First-principles data

V3Se (I-42m, no. 121)
functional: DFT (PBEsol)
formation energy: -0.33 eV per atom

CaHfPb2O6 (F-43m, no. 216)
functional: SCAN
volume: 14.3 Å³ per atom

MnFe4 (C2/m, no. 12), +2.4% equibiaxial strain in (001)
functional: MACE-MPA-0 (machine-learned potential)
energy relative to the unstrained cell: 12.35 meV/atom
mean in-plane stress, positive in tension: 7.019 GPa

CeMnOTe2 (C2/m)
functional: PET-OMat-S (machine-learned potential)
remark: without LO-TO splitting
highest zone-center phonon frequency: 348 cm⁻¹

ScAlPAs (I4_1md, no. 109)
functional: TM
volume: 18.3 Å³ per atom

VRh (Cmmm, no. 65), -2% equibiaxial strain in (001)
functional: PET-OMat-S (machine-learned potential)
volume: 13.4 Å³ per atom
expt.: unstrained VRh (P4/mmm): volume 13.58 Å³/atom (diffraction)

RhMn3Ag2 (Amm2, no. 38)
functional: r2SCAN meta-GGA
remark: not the ground state
net magnetic moment: 2.17 μB per atom

Pb4STe3 (R-3m, no. 166), (0001) biaxial strain, ε_∥ = +3%, ε_⊥ = 0
functional: DFT (PBEsol)
remark: doubtful
hole mass (harmonic mean over directions): 0.135 m_e

TaNb5C6 (Amm2, no. 38), at the lattice parameters of TaNb5N6
functional: DFT (PBEsol)
density of states within about 0.4 eV of the Fermi level: 0.697 states/eV per atom

VFeCoSi (P4_222, no. 93)
functional: PET-OMat-S (machine-learned potential)
elastic constant C44: 117.2 GPa
Poisson's ratio (Hill average): 0.303
longitudinal speed of sound in a polycrystal: 6.863 km/s
transverse speed of sound in a polycrystal: 3.645 km/s
elastic Debye temperature: 539.8 K

SnGe4C7 (P3m1)
functional: r2SCAN meta-GGA
volume: 11.7 Å³ per atom

Lu6TeO12 (R-3)
functional: HSE06 hybrid DFT
formation energy: -3.25 eV per atom

GaMnIr2 (P4/mmm)
functional: r2SCAN meta-GGA
net magnetic moment: 1.03 μB per atom

Mo2Ga2C (P6_3/mmc, no. 194), -1.6% strain applied along the [0001] axis
functional: optPBE-vdW
density of states within about 0.2 eV of the Fermi level: 0.451 states/eV per atom
energy relative to the unstrained cell: 3.202 meV/atom
uniaxial stress, positive in tension: -4.487 GPa

Ba3As2P (P-62m)
functional: r2SCAN meta-GGA
elastic constant C33: 61.16 GPa
elastic constant C44: 23.34 GPa
Poisson's ratio (Hill average): 0.285
longitudinal speed of sound in a polycrystal: 3.662 km/s
transverse speed of sound in a polycrystal: 2.009 km/s
elastic Debye temperature: 203.2 K

TlNaCdS2 (P2/c, no. 13)
functional: DFT (PBEsol)
formation energy: -0.52 eV per atom

CsHgInF6 (P312)
functional: SCAN
remark: doubtful: it includes the strain energy of another functional's geometry
formation energy: -2.43 eV per atom

HgZn5 (P-62m, no. 189)
functional: vdW-DF-cx
calculated band gap: 0.00 eV

CdBe3S3Te (R3m, no. 160)
functional: PET-OMat-S (machine-learned potential)
shear modulus (Hill average): 35.01 GPa
Young's modulus (Hill average): 89.35 GPa
elastic constant C11: 126.5 GPa
elastic constant C12: 52.67 GPa
elastic constant C13: 33.49 GPa
elastic constant C33: 110.5 GPa

ZnCdTe2 (P-4m2, no. 115), +3% strain applied along the [110] axis
functional: r2SCAN meta-GGA
hole mass (harmonic mean over directions): 0.225 m_e
energy relative to the unstrained cell: 2.900 meV/atom
uniaxial stress, positive in tension: 1.027 GPa

MoTiSiC3 (P3m1)
functional: DFT (PBEsol)
formation energy: 0.14 eV per atom

Ba5AuZn4 (P4/mmm, no. 123), +1.5% strain applied along the [100] axis
functional: r2SCAN meta-GGA
lattice constant c: 20.46 Å
density: 5.652 g/cm³
mean distance to the nearest neighbour: 3.507 Å
shortest distance from Au to its first shell of neighbours: 3.476 Å
longest distance from Au to its first shell of neighbours: 3.476 Å
mean transverse strain: -0.395 %

MgAuZn2Ge (I4mm, no. 107)
functional: HSE06 hybrid DFT
remark: without LO-TO splitting
highest zone-center phonon frequency: 233 cm⁻¹

1T-TiSe2 (P-3m1, no. 164), -1.5% strain applied along the [1-100] axis
functional: DFT-LDA
reflectance at 589 nm: 29.15 %
refractive index at 589 nm: 2.247
extinction coefficient at 589 nm: 1.464
refractive index at 193 nm: 1.117
extinction coefficient at 193 nm: 1.474
expt.: unstrained TiSe2 (P-3m1): refractive index 5.92